Computed values

## NaYBi2O6 (R3)
AK13 results
calculated band gap: 1.28 eV

## MgHf2Rh (P4mm), at 6 GPa
HSE results
calculated band gap: 0.00 eV

## HfAgGa2 (P4/mmm)
HSE results
calculated band gap: 0.00 eV

## TlNaCdSnS4 (I-4)
GGA-PBEsol results
calculated band gap: 1.82 eV

## BaLaTe2 (R-3m), (0001)-plane biaxial strain: +1%
HSEsol+SOC results
calculated band gap: 0.00 eV

## HfGe (Cmcm)
TM results
calculated band gap: 0.00 eV
observed: HfGe (Pnma): band gap = 0 eV (metallic, no gap)

## CuInSiS4 (I-4), (001)-plane biaxial strain: -0.5%
vdW-DF-cx results
calculated band gap: 1.67 eV

## Mg2Zn2Se3Te (Cm)
r²SCAN+rVV10 results
calculated band gap: 2.01 eV

## Al5PAs4 (I-4m2)
GW (G0W0 from HSE06) results
calculated band gap: 1.95 eV

## Sr2Ge (Fm-3m)
AM05 results
calculated band gap: 0.50 eV

## Ba2AuSi (R3m)
r²SCAN+SOC results
calculated band gap: 0.00 eV

## Pd3Ge (Pm-3m)
GGA-PBEsol results
calculated band gap: 0.00 eV